Calculated properties

compound	space group	system	functional	remark	mean atomic volume [Å³ per atom]	lab value
Y2RuNiZn	Imm2	+2% biaxial strain in the (001) plane	r²SCAN	-	19.5	-
LaNiPdAs2	#119	-	MACE-MPA-0 (machine-learned potential)	-	18.6	-
Zr3Sb2	R-3m	-	LDA	-	23.5	-
NbMo5	#10	-	HSE06	-	15.7	-
Pb3S2Se	#15	(001)-plane biaxial strain: -0.8%	LDA	-	25.8	-
NiTe2	#58	-	HSE06	-	22.5	NiTe2 (P-3m1): volume 22.94 Å³/atom (diffraction)
Ba3GeO	#74	-	HSE06	-	31.0	-
Ti3Zr	P-6m2	-	HISS+SOC	-	18.7	-
CuAlSn2O6	#146	at 8 gigapascals	GGA-PBEsol	-	10.4	-
K4GaBr5	#79	(001)-plane biaxial strain: +2%	r²SCAN	-	36.5	-
Mg3Mn3Se4Te2	#156	(0001)-plane biaxial strain: +2%	CHGNet 0.3.0+D3(BJ) (machine-learned potential)	not the ground state	27.2	-
Sr2Ir2AlSi	P4mm	-1.5% biaxial strain in the (001) plane	LDA	-	22.0	-
CaZnAs	#12	-	r²SCAN	-	22.7	-
Ta2V2CN3	#156	-	r²SCAN	-	9.9	-
BaAg2Al	R-3m	-	PET-MAD-S 1.6 (machine-learned potential)	-	27.3	-
Ba3GeO5	P-43m	-	TM	-	19.1	-